DFT results

With HSE, we obtain for BeZn2Te3 [P3m1] (at 2 GPa) a calculated band gap of 2.68 eV.

Calculations on NiRh₄Al₅ [P4/m] with r²SCAN yield a calculated band gap of 0.00 eV.

With GW (G0W0 from HSE06), we obtain for InTaF6 [R-3m] a calculated band gap of 7.72 eV.

With HSE, we obtain for SrClI [P4/nmm] (on the lattice of SrBrI) a calculated band gap of 4.75 eV.

Calculations on Pb₂MgS₃ [P3̄m1] with DD-r²SCANH yield a calculated band gap of 1.14 eV.

With HSE, we obtain for Cu3Au-type ZrPt₃ (+1.5% biaxial strain in the (001) plane) a calculated band gap of 0.00 eV.

With HSE12, we obtain for MgZn₄Se₂Te₃ [R3m] (+2% uniaxial strain along [1-100]) a calculated band gap of 1.78 eV.

With HSE, we obtain for In₅Ga₂Sb₅As₂ [R3m] (at 3 GPa) a calculated band gap of 0.00 eV.

With r²SCAN+D3(BJ), we obtain for GaAl3B2As6 [P3m1] a calculated band gap of 0.48 eV.

Experimentally, unstrained CdSe (P63mc) has a band gap of 1.7 eV (bulk). With r²SCAN, we obtain for wurtzite CdSe [P6₃mc] (-1.5% uniaxial strain along [11-20]) a calculated band gap of 1.04 eV.

With HSE, we obtain for Pb₂Sn₂HgSe₅ [Cm] a calculated band gap of 0.83 eV.

With rVV10, we obtain for Sn₂Cd₂SeTe₃ [R3m] (on the lattice of Sn2Ge2SeTe3) a calculated band gap of 0.00 eV.

With rMGGAC, we obtain for CaMgSbH [P4/nmm] (on the lattice of CaMgBiH) a calculated band gap of 1.16 eV.

With HSE, we obtain for Sc₂InAlN₄ [R3̄m] a calculated band gap of 2.58 eV.

With GGA-PBEsol, we obtain for TiRhAl₂ [P4mm] a calculated band gap of 0.00 eV.

With HISS, we obtain for CdTl₄P₄S [R3m] (at 1 GPa) a calculated band gap of 0.30 eV.

Calculations on RaSrSeTe [R3m] with HISS yield a calculated band gap of 2.82 eV.

Measurements on unstrained Mn2AlB2 (Cmmm) find a band gap of 0 eV (metallic, no gap). With PBEsol+DMFT, we obtain for Mn₂AlB₂ MAB phase (+3% biaxial strain in the (001) plane) a calculated band gap of 0.00 eV.

With B3PW91, we obtain for MgLu₂GeO₆ [R3] a calculated band gap of 6.26 eV.

With HSE12s+SOC, we obtain for W₃VC₂Si₂ [P3m1] a calculated band gap of 0.00 eV.

With r²SCAN, we obtain for LaIn₂BiTe₄ [P2/m] (+1.2% biaxial strain in the (001) plane) a calculated band gap of 0.00 eV.

With r²SCANh, we obtain for CaRuO₄ [I4₁/a] a calculated band gap of 1.68 eV.

Calculations on Rh₃PtAl₄ [Pmmm] with WC yield a calculated band gap of 0.00 eV.

In experiments on unstrained WS2 (3R, R3m), the optical gap is 2.07 eV. With optB88-vdW, we obtain for rhombohedral WS₂ (-2.4% uniaxial strain along [1-100], other dimensions held) a calculated band gap of 1.06 eV.

With r²SCAN, we obtain for ordered Sn₀.₅Ge₀.₄Si₀.₁ [Imm2] (at 4 GPa) a calculated band gap of 0.00 eV.

With r²SCAN+D3(BJ), we obtain for BeAuVO₄ [I4̄] a calculated band gap of 1.27 eV.

When TiSi (Pnma) is measured, the band gap is 0 eV (metallic, no gap). Calculations on TiSi [P2₁/m] with HSE yield a calculated band gap of 0.00 eV.

In the lab, ZnTe (zincblende, F-43m) shows a band gap of 2.28 eV (300 K). With GGA-PBEsol, we obtain for ZnTe [P6₄22] a calculated band gap of 0.46 eV.

With r²SCAN0, we obtain for CsAuTe [Cmcm] a calculated band gap of 3.39 eV.

With WC, we obtain for KLiS [P4/nmm] a calculated band gap of 3.16 eV.

With HSE, we obtain for Ba₂LaZrO₆ [C2/m] a calculated band gap of 0.00 eV.

With r²SCAN+rVV10, we obtain for PbCdSn₂Se₄ [C2/m] a calculated band gap of 0.49 eV.